Computed values

| Crystal | Symmetry | System | Functional | Remark | Result | lab value |
|---|---|---|---|---|---|---|
| Mg2CdZnTe4 | R3m | - | MACE-MPA-0 (machine-learned potential) | - | lowest ω_opt(Γ) (< 0 if imaginary) 24.54 cm⁻¹ | - |
| rutile TiO2 | P42/mnm | +1.5% uniaxial strain along [110] | DFT-PBEsol | - | lowest ω_opt(Γ) (< 0 if imaginary) -90.17 cm⁻¹; ε∞ (isotropic average) 7.914; long-wavelength refractive index n∞ averaged over polarisation directions 2.813 | unstrained TiO2 (P42/mnm): electronic permittivity = 6.34 (average over crystal directions); unstrained TiO2 (rutile, P42/mnm): refractive index = 2.71 (pigment) |
| AsGa2Al3N6 | Cm | - | MACE-MPA-0 (machine-learned potential) | - | lowest ω_opt(Γ) (< 0 if imaginary) 80.82 cm⁻¹ | - |
| SnGe3 | P63mc | +0.5% biaxial strain in the (0001) plane | DFT-r2SCAN | - | lowest ω_opt(Γ) (< 0 if imaginary) 41.73 cm⁻¹ | - |
| Ru7Co | Im-3m | - | PET-OMat-S (machine-learned potential) | - | lowest ω_opt(Γ) (< 0 if imaginary) -251.2 cm⁻¹ | - |
| Mg2Cd2Se3Te | Cm | - | PET-OMat-S (machine-learned potential) | - | lowest ω_opt(Γ) (< 0 if imaginary) 35.73 cm⁻¹ | - |
| La2BiAlO6 | P4/mmm | - | DFT-PBE | - | lowest ω_opt(Γ) (< 0 if imaginary) -257.5 cm⁻¹ | - |
| SnSi3C2Ge2 | P3m1 | - | MACE-MPA-0 (machine-learned potential) | - | lowest ω_opt(Γ) (< 0 if imaginary) 20.31 cm⁻¹ | - |
| Hg4STe2Se | Pmm2 | - | Stillinger-Weber (force field) | - | lowest ω_opt(Γ) (< 0 if imaginary) 40.96 cm⁻¹ | - |
| Si2GeSn | P3m1 | +1.5% biaxial strain in the (0001) plane | GFN1-xTB (tight binding) | - | lowest ω_opt(Γ) (< 0 if imaginary) 39.29 cm⁻¹ | - |
| Bi2S3 | - | 2D slab, +1% biaxial strain in its plane | DFT-r2SCAN | - | lowest ω_opt(Γ) (< 0 if imaginary) 27.62 cm⁻¹ | - |
| YPtBi | F-43m | -4.5% biaxial strain in the (111) plane, other dimensions held | DFT-PBEsol | - | lowest ω_opt(Γ) (< 0 if imaginary) 133.7 cm⁻¹ | - |
| L12 Pd3Au | Pm-3m | +1% biaxial strain in the (110) plane | EAM (force field) | - | lowest ω_opt(Γ) (< 0 if imaginary) 106.8 cm⁻¹ | - |
| BiSbSeTe2 | R3m | - | PET-OMat-S+D3(BJ) (machine-learned potential) | - | lowest ω_opt(Γ) (< 0 if imaginary) 46.07 cm⁻¹ | - |
| hexagonal close-packed Ni | - | - | PW91 | - | lowest ω_opt(Γ) (< 0 if imaginary) 141.0 cm⁻¹ | - |
| NaAu2Ni2P4 | P-3m1 | - | PET-OMat-S (machine-learned potential) | - | lowest ω_opt(Γ) (< 0 if imaginary) -35.98 cm⁻¹ | - |
| hexagonal La2O3 | - | +3% biaxial strain in the (0001) plane | PBE+D3(BJ) | - | lowest ω_opt(Γ) (< 0 if imaginary) 104.5 cm⁻¹ | - |
| TiAl | P-6m2 | at 12 GPa | SevenNet-0 (machine-learned potential) | - | lowest ω_opt(Γ) (< 0 if imaginary) 141.9 cm⁻¹ | - |
| CsCl-type MgAg | - | +1.5% biaxial strain in the (111) plane | DFT-r2SCAN | - | lowest ω_opt(Γ) (< 0 if imaginary) 192.4 cm⁻¹ | - |
| TiTaAl2 | P2/m | - | EAM (force field) | - | lowest ω_opt(Γ) (< 0 if imaginary) -63.48 cm⁻¹ | - |
| PbGeS4 | Cmmm | - | SevenNet-0 (machine-learned potential) | doubtful: it relaxed to a cell whose proportions differ from the given one's by over 8% | lowest ω_opt(Γ) (< 0 if imaginary) -49.57 cm⁻¹ | - |
| GeBiAsTe4 | I-4m2 | - | DFT-PBEsol | - | lowest ω_opt(Γ) (< 0 if imaginary) -112.1 cm⁻¹ | - |
| NbSiCSn | P3m1 | - | PET-MAD-S 1.6 (machine-learned potential) | - | lowest ω_opt(Γ) (< 0 if imaginary) -86.06 cm⁻¹ | - |
| HfNbCN | P3m1 | - | PET-MAD-S 1.6 (machine-learned potential) | - | lowest ω_opt(Γ) (< 0 if imaginary) 156.0 cm⁻¹ | - |
| Ru4Ge3Si | R3 | - | SevenNet-0+D3(BJ) (machine-learned potential) | - | lowest ω_opt(Γ) (< 0 if imaginary) 85.34 cm⁻¹ | - |
| GeP | - | 2D slab, +1.5% biaxial strain in its plane | DFT (LDA) | - | lowest ω_opt(Γ) (< 0 if imaginary) 64.06 cm⁻¹ | - |
| Ba2OTe | P3m1 | at 3 GPa | SevenNet-0 (machine-learned potential) | - | lowest ω_opt(Γ) (< 0 if imaginary) 30.43 cm⁻¹ | - |
| InNO4 | P3_221 | - | SevenNet-l3i5 (machine-learned potential) | - | lowest ω_opt(Γ) (< 0 if imaginary) -60.37 cm⁻¹ | - |
| FeSbAs | Pmn2_1 | -1% biaxial strain in the (001) plane | DFT-PBE | - | lowest ω_opt(Γ) (< 0 if imaginary) 92.93 cm⁻¹ | - |
| HfGeO4 | P-4m2 | - | SevenNet-0 (machine-learned potential) | - | lowest ω_opt(Γ) (< 0 if imaginary) -127.9 cm⁻¹ | - |
| YSc2In2N5 | R3m | - | PET-MAD-S 1.6 (machine-learned potential) | - | lowest ω_opt(Γ) (< 0 if imaginary) 82.54 cm⁻¹ | - |
| RbScTiO4 | I4mm | - | MACE-MPA-0 (machine-learned potential) | - | lowest ω_opt(Γ) (< 0 if imaginary) -247.4 cm⁻¹ | - |